{"formula": "SnSTe", "sg": "P6_3mc, hexagonal", "case": "+2% [1-100] uniaxial strain, lateral dimensions fixed", "xc": "HSE06+D3(BJ)", "remark": "without LO-TO splitting", "highest zone-center phonon [cm-1]": 294}
{"formula": "AgCl (silver chloride)", "sg": "P6_3/mmc, hexagonal", "observed": "AgCl (Fm-3m): highest zone-centre phonon 105 cm⁻¹ (290 K, far-infrared reflection)", "xc": "HISS", "remark": "without LO-TO splitting", "highest zone-center phonon [cm-1]": 229}
{"formula": "Pt2Hf", "sg": "I4/mmm, tetragonal", "xc": "HSEsol", "remark": "without LO-TO splitting", "highest zone-center phonon [cm-1]": 161}
{"formula": "RhCuAl6", "sg": "Fm-3m", "xc": "PBEsol", "remark": "without LO-TO splitting", "highest zone-center phonon [cm-1]": 404}
{"formula": "AlCdPt2In2", "sg": "P-4m2", "xc": "r2SCAN", "remark": "without LO-TO splitting", "highest zone-center phonon [cm-1]": 228}
{"formula": "ordered Sn0.5Ge0.5S0.75Se0.25", "sg": "Cm, monoclinic", "xc": "PBEsol", "remark": "without LO-TO splitting", "highest zone-center phonon [cm-1]": 229}
{"formula": "Zn2Pb3Te5", "sg": "I-4m2", "xc": "PET-OMAD-S+D3(BJ) (machine-learned potential)", "remark": "without LO-TO splitting", "highest zone-center phonon [cm-1]": 178}
{"formula": "CaCl2-type germania", "case": "pressure: 4.5 GPa", "observed": "GeO2 (rutile, P42/mnm) at ambient pressure: highest zone-centre phonon 870 cm⁻¹ (single crystal, nonpolarized backscattering Raman)", "xc": "r2SCAN", "remark": "without LO-TO splitting", "highest zone-center phonon [cm-1]": 878}
{"formula": "N2Te3O", "sg": "Cc, monoclinic", "xc": "rVV10", "remark": "without LO-TO splitting", "highest zone-center phonon [cm-1]": 687}
{"formula": "BePbSSe", "sg": "R3m", "xc": "PET-OMAD-S (machine-learned potential)", "remark": "without LO-TO splitting", "highest zone-center phonon [cm-1]": 580}
{"formula": "Lu3Si2N3O4", "sg": "I-4m2, tetragonal", "xc": "PBEsol", "remark": "without LO-TO splitting", "highest zone-center phonon [cm-1]": 971}
{"formula": "CdSr2Se2F2", "sg": "P-4m2, tetragonal", "case": "cell parameters taken from Ba2CdSe2F2", "xc": "PBEsol", "remark": "without LO-TO splitting", "highest zone-center phonon [cm-1]": 262}
{"formula": "Zn2HgS2Te", "sg": "Imm2, orthorhombic", "xc": "PET-MAD-S 1.6 (machine-learned potential)", "remark": "without LO-TO splitting", "highest zone-center phonon [cm-1]": 285}
{"formula": "SrLiP", "sg": "R-3m, rhombohedral", "xc": "PET-OMat-S (machine-learned potential)", "remark": "without LO-TO splitting", "highest zone-center phonon [cm-1]": 413}
{"formula": "MoFeMn2O6", "sg": "R3, rhombohedral", "xc": "r2SCAN", "remark": "doubtful; without LO-TO splitting", "highest zone-center phonon [cm-1]": 562}
{"formula": "Pb3Sn2SeTe4", "sg": "I4mm", "case": "+2.4% uniaxial strain along [100], other dimensions held", "xc": "r2SCAN", "remark": "without LO-TO splitting", "highest zone-center phonon [cm-1]": 142}